r2SCAN, without spin-orbit coupling, over all directions predicts that Sr5(AsO4)3F (P63/m, #176) has a CBM effective mass of 0.47 m₀.

r²SCAN gives the (21-31) surface of Ac6OsO12 (R-3) a valence band maximum below the vacuum level of 4.15 eV.

strained cells' stresses (r2SCAN) gives cristobalite-type boron arsenate a P-wave modulus (AMSET input) of 120 GPa.

HSE gives BSe (R-3m) a calculated bandgap energy of 2.66 eV.

r2SCAN+U gives Gd2W2O9 (P21/c, #14) (remark: the magnetic order is undecided) a magnetic moment per atom of 0.00 μB per atom.

HSE06, on the structure from r2SCAN+U gives calcite-type vanadium borate (R-3c, #167) a high-frequency dielectric constant of 4.05.

r²SCAN gives NpBi3 (Pm-3m) (remark: with spin-orbit coupling) a ΔE vs. competing phases of 82 meV/atom.

TASK gives Cu2Al2TeS3 (C2) a calculated bandgap energy of 2.25 eV.

DD-RSH-CAM with spin-orbit coupling gives La5AlSi2O13 (Pm) a calculated bandgap energy of 7.59 eV.

HSE predicts that alpha-strontium aluminate has a calculated lowest direct bandgap of 6.04 eV and a calculated energy gap including spin-orbit interaction of 5.95 eV. When SrAl2O4 (P21) is measured, the band gap is 6.5 eV and the optical gap is 6.5 eV (onset of fundamental absorption in VUV spectra).

r²SCAN predicts that the CoCu3Al4(1 0 4) surface (P4/mmm, #123) has an E_vac − EF of 4.62 eV.

r2SCAN+rVV10 gives the Ag2MgSiTe4(1 0 1) surface (I-4, #82) a surface energy γ of 0.41 J/m^2.

r²SCAN gives the niobium indium carbide MAX phase(0001) surface a surface energy γ of 1.91 J/m^2.

Boltzmann equation in r2SCAN+rVV10 predicts that GdBiTe3 (R3m, #160) has a r2SCAN Boltzmann-equation mean phonon linewidth relative to frequency at 300 K of 1.55 %.

Boltzmann equation in r2SCAN+U gives GeV3O9 (P4/ncc, #130) (temperature: 300) (remark: without scattering by spins) an average κ_lat (r2SCAN+U, 300 K) of 1.60 W m-1 K-1, a smallest principal value of the lattice thermal conductivity tensor at 300 K from the Boltzmann transport equation with r²SCAN+U of 1.36 W m-1 K-1 and a κL,max/κL,min at 300 K from the r²SCAN+U phonon BTE of 1.30.

Boltzmann equation in r2SCAN+rVV10 gives NaInSe2 (R-3m, #166) a r2SCAN BTE coherent share of κ_lat at 300 K of 8.00 %, an anisotropy factor κ_lat(max)/κ_lat(min) at T = 300 K from the BTE with the r2SCAN meta-GGA of 1.93, a lowest directional κL at 300 K (r2SCAN, phonon BTE) of 1.39 W m-1 K-1, a r2SCAN Boltzmann-equation mean phonon linewidth relative to frequency at 300 K of 3.20 % and an isotropic average of the lattice thermal conductivity tensor at 300 K (Boltzmann transport, r2SCAN meta-GGA) of 2.25 W m-1 K-1.